{"compound": "tetragonal MnTiSr₂O₆", "space_group": "P4/mmm", "method": "PET-OMat-S (machine-learned potential)", "remark": "not the ground state", "bulk modulus [GPa]": 146}
{"compound": "orthorhombic CdSn₂MgS₄", "space_group": "Cmmm", "method": "PW91", "theoretical band gap [eV]": 0.00}
{"compound": "orthorhombic ZnMnSrSb₂", "space_group": "Pnma", "method": "DFT-PBE", "volume [Å³/atom]": 26.9}
{"compound": "Ga4N3Sb", "space_group": "P3m1", "system": "at 2 GPa", "method": "DFT (LDA)", "volume [Å³/atom]": 14.5}
{"compound": "monoclinic Fe₅Mn₅B₄Si₂", "space_group": "Cm", "system": "biaxial ε_∥ = -2%, (001) plane", "method": "PET-OMat-S (machine-learned potential)", "volume [Å³/atom]": 9.6}
{"compound": "L10 FeNi", "space_group": "P4/mmm", "method": "EAM (force field)", "volume [Å³/atom]": 11.3, "experimental value": "volume = 11.49 Å³/atom (diffraction)"}
{"compound": "Nd2BiO2", "space_group": "I4/mmm", "system": "+1% biaxial strain in the (001) plane", "method": "DFT-PBEsol", "theoretical band gap [eV]": 0.00}
{"compound": "trigonal GaIn₃N₄", "space_group": "P3m1", "method": "GFN1-xTB (tight binding)", "volume [Å³/atom]": 16.1}
{"compound": "orthorhombic TaCuS₃", "space_group": "Pnma", "system": "+2% (001) biaxial strain, out-of-plane dimension fixed", "method": "DFT-PBEsol", "mean distance to the nearest neighbour [Å]": 2.283, "shortest distance from Ta to its first shell of neighbours [Å]": 2.295, "longest distance from Ta to its first shell of neighbours [Å]": 2.786}
{"compound": "BeCd4Zn3O8", "space_group": "Pm", "method": "MACE-MPA-0+D3(BJ) (machine-learned potential)", "remark": "without LO-TO splitting", "top optical phonon [cm-1]": 744}
{"compound": "tetragonal Al₅CuNi₃Ru", "space_group": "P4mm", "method": "DFT-r2SCAN", "volume [Å³/atom]": 12.3}
{"compound": "cubic InCu₂Ag", "space_group": "F-43m", "system": "under 8 GPa", "method": "r2SCAN+SOC", "volume [Å³/atom]": 14.5}